Calculated properties

Formula; Symmetry; Case; Theory; Remark; Result; measured
ReIr3; P63/mmc; -; TPSS; -; calculated energy gap 0.0 eV; -
ZnCuAgSiTeSe3; P1; -; PBEsol; -; enthalpy of formation -0.3 eV atom⁻¹; -
Ta3NaCs2O9; P-3m1; -; r²SCAN-L; -; conduction-band effective mass 0.43 m_e; -
Cu7Rh; P4/mmm; -; PBEsol; -; "single-crystal elastic constant C33 215.9 GPa; single-crystal elastic constant C44 91.64 GPa; polycrystalline Poisson's ratio ν (Hill average) 0.359; longitudinal wave velocity of the polycrystalline aggregate 5.128 km s⁻¹; transverse sound velocity v_t of the polycrystalline aggregate 2.408 km s⁻¹; Debye characteristic temperature from elastic data 355.9 K"; -
Nb2Ta; Cmmm; -; WC; doubtful: it includes the strain energy of another functional's geometry; enthalpy of formation 0.0 eV atom⁻¹; -
infinite-layer NiLaO2; -; (001)-plane biaxial strain: -1.6%; PBEsol; -; "density of states N(E) averaged over approximately E_F ± 0.2 eV 0.315 states/eV per atom; ⟨v_F⟩ 5.008 10⁵ m/s; DOS spin polarization near E_F -5.46 %; largest atomic spin magnetic moment 0.090 Bohr magnetons; E_strain 9.030 meV/atom; mean in-plane stress σ_∥ (positive = tensile) -7.079 GPa"; -
CdMgS2; P-4m2; -3.6% biaxial (001) strain at constant perpendicular cell length; PET-OMat-S+D3(BJ) (machine-learned potential); -; "E_strain 26.00 meV/atom; mean in-plane stress σ_∥ (positive = tensile) -5.276 GPa"; -
TiCu2Te3; Imm2; -; SevenNet-0 (machine-learned potential); -; mean atomic volume 28 A^3/atom; TiCu2Te3 (C2/m): volume = 22.98 Å³/atom (diffraction)
AgPN2; I-42d; -; HSE06; -; calculated direct band gap 4.181 eV; -
TiZrS4Br4; C2; -; r²SCAN+D3(BJ)-ATM; doubtful; "average ε_∞ 5.218; mean long-wavelength refractive index 2.284"; -
ZrSiC2; Pmn21; -; PBEsol; -; "density of states N(E) averaged over approximately E_F ± 0.2 eV 0.199 states/eV per atom; G_VRH 136.6 GPa; VRH-averaged elastic modulus E 336.5 GPa; polycrystalline Poisson's ratio ν (Hill average) 0.232; longitudinal wave velocity of the polycrystalline aggregate 8.694 km s⁻¹; transverse sound velocity v_t of the polycrystalline aggregate 5.137 km s⁻¹"; -
NbGeAs; I4mm; -; LDA; -; softest optical mode frequency at q = 0 (negative if unstable) 164.9 cm^-1; -
Zn5S2Te3; Imm2; -; r2SCAN; -; conduction-band effective mass 0.14 m_e; -
PtIrCaSi2; I-4m2; -; HSE06; -; mean atomic volume 17 A^3/atom; -
WMoNaK3O8; P3m1; -; r2SCAN; doubtful; conduction-band effective mass 5.38 m_e; -
Cu4Zr3Si2; P-62m; -; r²SCAN+D3(BJ); -; mean atomic volume 15 A^3/atom; volume = 15.55 Å³/atom (diffraction)
NbHfY2Si2; P-4m2; -; PET-OMat-S (machine-learned potential); -; enthalpy of formation -0.6 eV atom⁻¹; -
PbCaF4; I41/amd; -; PBEsol; -; static relative permittivity 15; -
TaWC2; Pmm2; -; r²SCAN+SOC; -; mean atomic volume 11 A^3/atom; -
Nb2N2SO; P-1; -; r2SCAN; -; "calculated density 5.899 g/cm3; mean NN distance 2.076 Å; lattice constant a 5.193 Å; unit-cell parameter b 5.325 Å; cell parameter along the c axis 5.449 Å; average distance d_avg from O to the 3 nearest atoms 2.138 Å"; -
Al4PAs3; R3m; (0001)-plane biaxial strain: +2%; WC; -; "E_strain 8.786 meV/atom; mean in-plane stress σ_∥ (positive = tensile) 3.100 GPa"; -
PdPt5; P4/mmm; -; MS1; -; mean atomic volume 15 A^3/atom; -
SnGe; C2/m; -; WC; -; "density of states N(E) averaged over approximately E_F ± 0.2 eV 0.438 states/eV per atom; ⟨v_F⟩ 9.858 10⁵ m/s"; -
NiB; I4_1/amd; -; r2SCAN; -; bulk resistivity at room temperature 32 μΩ-cm; NiB (Cmcm): resistivity = 50 μΩ cm (295 K)
wurtzite-kesterite ZnAg2SiS4; -; (010)-plane biaxial strain: +1.5%; LDA; -; "E_strain 3.101 meV/atom; mean in-plane stress σ_∥ (positive = tensile) 1.678 GPa"; -
HfRh2Zn; I4/mmm; on the lattice of TaRh2Zn; SCAN+rVV10; -; "density of states N(E) averaged over approximately E_F ± 0.2 eV 0.375 states/eV per atom; ⟨v_F⟩ 6.808 10⁵ m/s"; -
BiCa2Br; R-3m; -; optB88-vdW; without LO-TO splitting; ω_max(Γ) 202 cm^-1; -
Zn6ScY; P4/mmm; -; r2SCAN; -; "ab-plane electron-phonon resistivity at 300 K 16.77 μΩ-cm; phonon-limited electrical resistivity ρ_c at 300 K 17.53 μΩ-cm; λ_ep 0.415; mean free path l_e of conduction electrons at 300 K 8.107 nm"; -
AuInO2; P6_3/mmc; -; PBEsol; -; enthalpy of formation -1.0 eV atom⁻¹; -
BaSrTe2; R3m; -; r2SCAN; -; enthalpy of formation -2.0 eV atom⁻¹; -
AuNaS2; P4/mbm; -; PBEsol; -; conduction-band effective mass 0.63 m_e; -
NaAg3SnSe4; P-43m; -; r2SCAN; -; mean atomic volume 30 A^3/atom; -